First-principles data

Crystal & Symmetry & Case & Theory & Result & experimental value \\
\hline
ordered In$_{0.75}$Ga$_{0.25}$Se & Cmmm & -1.5% uniaxial strain along [001] & DFT (PBEsol) & density of states within about 0.2 eV of the Fermi level 0.395 states/eV per atom; energy relative to the unstrained cell 0.775 meV/atom; uniaxial stress, positive in tension -0.786 GPa & - \\
CaPb$_3$Se$_2$S$_2$ & P4/mmm & - & PET-MAD-S 1.6 (machine-learned potential) & volume 27.4 Å³/atom & - \\
AgSn$_2$ intermetallic & Fm$\bar{3}$m & - & DFT (PBEsol) & bulk modulus 66 GPa & - \\
WMoGeSi$_3$ & Amm2 & -2.25% uniaxial strain along [010] & DFT (PBE) & energy relative to the unstrained cell 9.590 meV/atom; uniaxial stress, positive in tension -9.908 GPa & - \\
Sn$_2$Mo$_2$Se$_7$Te & Pm & - & hybrid DFT (HSE06) & calculated band gap 0.00 eV & - \\
3R-NbS2 & R3m & - & PBE+D3(BJ) & bulk modulus 57 GPa & bulk modulus 57 GPa (3-layer polytype, powder X-ray diffraction in a diamond anvil cell to 14 GPa) \\
VMoS3Se & P3m1 & on the lattice of NbMoS3Se & rev-vdW-DF2 & net moment 0.14 μB/atom & - \\
LiPtGa2 & Fm-3m & - & DFT (PBEsol) & density of states within about 0.2 eV of the Fermi level 0.225 states/eV per atom; mean Fermi velocity 10.74 10⁵ m/s & - \\